Computed values

Within HSE06, silver at the platinum position (next to 8 Ni and 4 Pt) in Ni$_{5}$Pt$_{5}$Co$_{2}$ in C2/m (sublattice concentration 1/15) (remark: doubtful: the cells may be in different spin or electronic states, so their differences needn't come from the stated change) is found to have an electronic density of states near the Fermi level (within about 0.4 eV) of 0.289 states/eV per atom, a spin polarisation near the Fermi level of -24.72 % and a net spin magnetic moment per cell of 33.52 μB. Within HSE06+D3(BJ), CdI2-type hafnium(IV) selenide is found to have a calculated largest energy gap near the Fermi level of 1.167 eV and a calculated energy gap between occupied and unoccupied states of 1.167 eV. As measured, it has a band gap of 1.13 eV (n-type). Within HSE06, the (010) face of GaPd$_{2}$Ca$_{2}$ in C2/c (film 5.6 angstroms in thickness) is found to have a calculated band gap of 0.00 eV. Within OFR2, the neutral magnesium vacancy in Pd$_{2}$YMg in P4/mmm (32-atom supercell, referenced to the pure elements) (remark: doubtful: it includes the strain energy of another functional's geometry) is found to have a formation energy E$_{f}$ of 2.05 eV. Within HSE06, the (001) face of Pd$_{3}$Tl$_{2}$Se$_{4}$ in Fmmm (film 12.0 angstroms in thickness) is found to have a surface energy per unit area of 0.06 J/m2. The neutral sulfur vacancy in HgS (mercury(II) sulfide) in P4$_{2}$/mnm (32 atoms per supercell) was studied in r2SCAN, where its avg. 1NN radial relaxation around the defect (+ outward, − inward) equals -0.130 angstrom and its largest atomic shift in the host crystal equals 0.774 angstrom. The (010) face of orthorhombic AGS (film 4.0 angstroms in thickness) was studied in HSE06+BSE, where its E$_{B}$ of the lowest-lying direct exciton equals 1.370 eV and its energy of the lowest optically active exciton equals 2.191 eV. Al$_{2}$ZnNi$_{2}$ in P$\bar{3}$m1 was studied in PBEsol, where its volume equals 13.4 Å³/atom. Phosphorus at the oxygen position (site 1 of 3) in triclinic double perovskite strontium magnesium molybdenum oxide (sublattice concentration 1/18) was studied in r2SCAN (remark: doubtful), where its calculated largest energy gap near the Fermi level equals 0.614 eV. As measured, undoped Sr2MgMoO6 (P-1) has an optical gap of 2.7 eV (at room temperature, from the onset of optical absorption). GaNaSi in P$\bar{3}$m1 was studied in mBJ, where its calculated largest energy gap near the Fermi level equals 0.788 eV and its calculated energy gap between occupied and unoccupied states equals 0.788 eV. The (110) surface of BaAs2Te2Se6 in P-1 (13.0 Å film) was studied in PET-OMat-S (machine-learned potential), where its surface energy per unit area equals 0.10 J/m2. Within r2SCAN, B2 RhGa in Pm-3m is found to have an electronic density of states near the Fermi level (within about 0.4 eV) of 0.433 states/eV per atom. Within HSE06, neutral interstitial arsenic in Ga$_{4}$In$_{2}$As$_{5}$Sb in C2 (24 atoms per supercell) is found to have a calculated largest energy gap near the Fermi level of 0.244 eV and a calculated energy gap between occupied and unoccupied states of 0.000 eV. Within HSE06, CoTbC in P4$_{2}$/mmc is found to have an electronic density of states near the Fermi level (within about 0.4 eV) of 0.312 states/eV per atom, a spin polarisation near the Fermi level of -38.41 % and a largest atomic spin magnetic moment of 5.962 μB. CoTeBr in Pmmn was studied in MVS, where its calculated band gap equals 0.00 eV. BiLi$_{2}$CsBr$_{6}$ in R$\bar{3}$ was studied in r2SCAN+rVV10, where its calculated band gap equals 3.78 eV. Within LDA, lead at the aluminum position (next to 3 As and 1 P) in Al$_{3}$Ga$_{5}$P$_{6}$As$_{2}$ in Cm (sublattice concentration 1/6) (remark: doubtful: it includes the strain energy of another functional's geometry) is found to have a substitutional energy of 2.30 eV. The neutral bromine vacancy (site 2 of 3) in TiBr$_{2}$I in Amm2 (32-atom supercell, referenced to the pure elements) was studied in HSE06+D3(BJ) (remark: doubtful: it includes the strain energy of another functional's geometry), where its formation energy E$_{f}$ equals 3.73 eV. Silver at the beryllium position in Cd$_{3}$BeTe$_{4}$ in P$\bar{4}$3m (sublattice concentration 1/4) was studied in r2SCAN, where its unit cell dimension a equals 6.369 angstrom, its mean dopant–neighbour distance over the 4 closest atoms equals 2.772 angstrom and its volumetric strain based on volume per atom equals 1.859 %. A sheet of MoSeTe in Pnnm (3 layers) was studied in r2SCAN+D3(BJ), where its electron affinity equals 3.95 eV. Within HSE06, In$_{2}$AgAu$_{9}$ in P4/mmm is found to have an electronic density of states near the Fermi level (within about 0.4 eV) of 0.260 states/eV per atom. The (11$\bar{2}$0) face of RbBiF$_{6}$ (rubidium hexafluorobismuthate) in R$\bar{3}$ (film 11.7 angstroms in thickness) was studied in TM, where its electron affinity equals 6.25 eV. Within PBEsol, the (10$\bar{1}$0) face of Ga$_{4}$Cu$_{2}$NiSr in R$\bar{3}$m (film 4.7 angstroms in thickness) is found to have a surface energy per unit area of 1.02 J/m2. Within PBEsol, Hf4InC2As in P-6m2 is found to have a heat of formation of -0.90 eV atom⁻¹.